1. C₂P₂Ti₃V in P3m1: DFT (r2SCAN) lattice constant a 3.153 Å, lattice constant c 11.29 Å, density 4.791 g/cm³, mean distance to the nearest neighbour 2.222 Å, shortest distance between two atoms 2.115 Å
2. Li2In2STe3 in C2: hybrid DFT (HSE06) lattice constant a 13.62 Å, lattice constant b 6.352 Å, lattice constant c 6.224 Å
3. AlPd₄Sc₅ in P4/mmm: DFT (r2SCAN) lattice constant a 3.315 Å, lattice constant c 16.57 Å, density 6.176 g/cm³, mean distance to the nearest neighbour 2.846 Å, shortest distance between two atoms 2.810 Å
4. wurtz-kesterite CoLi₂S₄Sn, bismuth incorporated on the cobalt sublattice (Bi_Co), substitution level 1/4: hybrid DFT (HSE06) lattice constant a 6.524 Å, lattice constant b 6.898 Å, lattice constant c 10.34 Å, mean distance from the doped site to its 4 nearest neighbours 2.675 Å, change in volume per atom 3.865 %
5. Hg₂SiTe₄ in I4̄: DFT (r2SCAN) lattice constant a 6.138 Å, lattice constant c 12.27 Å; vs experiment: a = 6.047, c = 12.012 Å (293 K, powder X-ray diffraction)
6. MoPt2Si3 in Pmc21, Co substituting for Pt (10-fold site), 1 in 8: DFT (r2SCAN) lattice constant a 3.470 Å, lattice constant b 9.161 Å, lattice constant c 5.464 Å, mean distance from the doped site to its 10 nearest neighbours 2.598 Å, change in volume per atom -1.649 %
7. Sr₄Zn in Pm3̄m: DFT (r2SCAN) lattice constant a 6.306 Å
8. CoCrFeO₄ in Imma, nickel incorporated on the iron sublattice (Ni_Fe), substitution level 1/4: DFT (r2SCAN) (remark: not the ground state) lattice constant a 5.842 Å, lattice constant b 5.944 Å, lattice constant c 8.375 Å, mean distance from the doped site to its 4 nearest neighbours 1.958 Å, change in volume per atom -0.676 %